When a freestanding sheet of GeIBr is calculated with DFT (PBEsol), the VBM depth below vacuum is 5.9 eV. When neutral Se on the Te site (SeTe) in a sheet of Sb2Se2Te (calculated in a cell of 35 atoms) is calculated with hybrid DFT (HSE06) (remark: doubtful), the VBM depth below vacuum is 5.3 eV. We ran PBE+D3(BJ) on a sheet of β-GaSe in P63/mmc (3 layers) and found that its VBM depth below vacuum is 5.3 eV. Experiment gives GaSe (P-6m2) an ionisation energy of 5.4 eV (ultraviolet photoemission in ultrahigh vacuum). We ran DFT (r2SCAN) on a freestanding sheet of Mo3WSe6Te2 (remark: doubtful) and found that its VBM depth below vacuum is 5.1 eV. When the (11-20) surface of wurtzite AlSb in P63mc (4.4 Å film) is calculated with DFT (PBE), the VBM depth below vacuum is 5.3 eV. Experimentally, AlSb (phase not stated) has an ionisation energy of 5.22 eV (photothreshold). When a (010)-oriented surface of monoclinic NbVO5 (niobium vanadium oxide) in Cm (film thickness 9.2 Å) is calculated with DFT (PBE), the VBM depth below vacuum is 6.8 eV. We ran PBEsol+U on a (111)-oriented surface of cuprite dicopper oxide (film thickness 7.3 Å) and found that its VBM depth below vacuum is 5.3 eV. When it is measured, the ionisation energy is 5.78 eV ((111) face, 90 K, 6 eV laser photoemission). When a (11-20)-oriented surface of rhombohedral Al2NP in R3m (film thickness 6.9 Å) is calculated with TPSS, the VBM depth below vacuum is 5.3 eV. We ran HSE06@PBE on the (11-20) surface of CaBe2As2 in P-3m1 (5.8 Å film) and found that its VBM depth below vacuum is 4.5 eV. We ran PBE0@PBE on a freestanding sheet of monoclinic In3GaSe3S in Pm (layer count 1) (remark: doubtful) and found that its VBM depth below vacuum is 6.7 eV. We ran DFT (PBEsol) on a film with its surfaces parallel to the (001) planes of Sc2InN3 (scandium indium nitride) (slab thickness ca. 10 Å, Miller indices {110} in the underlying cubic lattice, Al substitution at the outermost Sc positions) and found that its VBM depth below vacuum is 4.9 eV. We ran DFT (r2SCAN) on neutral Se on the Ge site (SeGe) in a sheet of GeSb2Se4 (calculated in a cell of 28 atoms) (remark: doubtful) and found that its VBM depth below vacuum is 4.8 eV. We ran DFT (PBE) on a (11-20)-oriented surface of trigonal InGaSb2 (indium gallium antimonide) in P3m1 (film thickness 8.9 Å) and found that its VBM depth below vacuum is 4.7 eV. When a (010)-oriented surface of monoclinic GeSi2N4 in P2_1/m (film thickness 6.0 Å) is calculated with DFT-LDA, the VBM depth below vacuum is 6.3 eV. When a (110)-oriented surface of tetragonal Pb2SSe in P4/mmm (film thickness 9.0 Å) is calculated with TPSS, the VBM depth below vacuum is 4.3 eV. When a freestanding sheet of trigonal WSSe in P-3m1 (layer count 3) is calculated with HSE06@PBE (remark: doubtful), the VBM depth below vacuum is 5.2 eV.